Calculated properties

r²SCAN gives the (100) surface of Cu2GeTe3 (Imm2) (4.3 Å film) (remark: doubtful: it includes the strain energy of another functional's geometry) a surface energy per unit area of 0.31 J m-2. LDA gives the (110) surface of zinc-blende InSb (F-43m) (18.2 Å film) a calculated smallest direct gap of 0.346 eV. In the lab, bulk InSb (ZnS type, F-43m) shows a band gap of 0.17 eV (298 K). PBE gives GeSiN2O (Cm, no. 8) a smallest interatomic separation of 1.636 Å. LDA predicts that HZn2AsO5 (P-1) has an average volume per atom of 11.0 Å³ per atom. Experimentally, it has a volume of 11.64 Å³/atom (diffraction). r²SCAN+rVV10 predicts that MnFe5 (P-3m1, no. 164) (remark: doubtful) has a ΔH_f of 0.07 eV atom⁻¹. HSE06 predicts that Ge3Si(11-20) surface (P3m1, no. 156) (H-capped slab of thickness 12.0 Å) has a calculated smallest direct gap of 1.662 eV. r²SCAN predicts that Hg2Zn2S3Se (P3m1, no. 156) has a unit-cell parameter a of 4.013 Å and a cell parameter along the c axis of 13.47 Å. PBEsol predicts that ZrSnGeSiO8 (I-4, no. 82) has a m_e* of 0.37 m_e.